* sodium disulfide (NaS) (space group C2/m, monoclinic): DFT (LDA) cell volume per atom 19.7 Å^3/atom; vs expt.: NaS (R-3m): volume = 26.23 Å³/atom (diffraction)
* Ge2STe3 (space group Cm), -0.8% biaxial strain in the (001) plane: rVV10 cell volume per atom 32.5 Å^3/atom
* MgAg2SiS4 (space group I-4): DFT-PBEsol cell volume per atom 21.0 Å^3/atom
* Au3Ag2 (space group I4/mmm): DFT-r2SCAN cell volume per atom 17.4 Å^3/atom
* scandium aluminate (ScAlO3) (space group R3c, rhombohedral): DFT-PBEsol cell volume per atom 9.7 Å^3/atom; vs expt.: ScAlO3 (Pnma): volume = 9.30 Å³/atom (293 K, diffraction)
* KBrF2 (space group C2/m, monoclinic): DFT-HSE06 cell volume per atom 24.5 Å^3/atom
* HfNa2Rb2S4 (space group C222, orthorhombic): HISS+SOC cell volume per atom 33.5 Å^3/atom
* Pd3RuSi8 (space group Pm-3m): DFT-r2SCAN cell volume per atom 15.5 Å^3/atom
* Ru6WNbSi4 (space group I4/mmm, tetragonal), under an applied pressure of 4 GPa: DFT-r2SCAN cell volume per atom 13.1 Å^3/atom
* NaHClBr (space group Cm): DFT-PBEsol cell volume per atom 25.6 Å^3/atom
* MgTi2Cr (space group P4/mmm): DFT-PBEsol cell volume per atom 16.4 Å^3/atom
* RhCdTlCl6 (space group P312, trigonal), -1% biaxial strain parallel to (10-10): optB88-vdW cell volume per atom 28.2 Å^3/atom
* Ga3Os (space group P42/mnm, tetragonal), under an applied pressure of 6 GPa: DFT-r2SCAN cell volume per atom 17.1 Å^3/atom
* WTi2Pt (space group P4/mmm): EAM (force field) cell volume per atom 16.6 Å^3/atom
* SnCd2S2Te (space group P3m1, trigonal): DFT-PBEsol cell volume per atom 30.5 Å^3/atom
* MgCa5Ge2O2 (space group Imm2, orthorhombic): HISS cell volume per atom 19.8 Å^3/atom